Simulation summary

Task: estimate the HSE06 result for Mg2HfZrN4 in P2/m.
Answer: calculated minimum direct band gap 2.123 eV and reciprocal of the direction-averaged inverse hole effective mass 0.464 m_e

Task: estimate the rev-vdW-DF2 result for alpha-vanadia in Pmmn.
Answer: calculated minimum direct band gap 2.045 eV
In experiments on it, the smallest direct gap is 2.3 eV (powder, diffuse reflectance).

Task: estimate the r2SCAN result for Li<sub>3</sub>PSe<sub>4</sub> (lithium tetraselenophosphate) in Pmn2<sub>1</sub> (-0.8% (010) biaxial strain).
Answer: calculated minimum direct band gap 2.332 eV

Q: What does B3PW91 give for Cs<sub>2</sub>TeO<sub>2</sub>F<sub>4</sub> in I4/mmm (under 1 GPa pressure)?
A: The calculated minimum direct band gap is 5.625 eV.

Q: What does HSE06 give for Ge<sub>4</sub>Zn<sub>2</sub>O<sub>4</sub>Br<sub>3</sub>Cl in P1 (under 8 GPa pressure)?
A: The calculated minimum direct band gap is 2.966 eV.

Task: estimate the DD-r2SCANH result for Pb2MgSi2O7 in P-421m.
Answer: calculated minimum direct band gap 5.090 eV

Q: What does LDA give for CaMgO<sub>2</sub> (calcium magnesium dioxide) in Pmmn?
A: The calculated minimum direct band gap is 4.207 eV.

Task: estimate the HSE06 result for YMgNO in Pca2<sub>1</sub> (keeping the MgLaNO lattice).
Answer: calculated minimum direct band gap 3.233 eV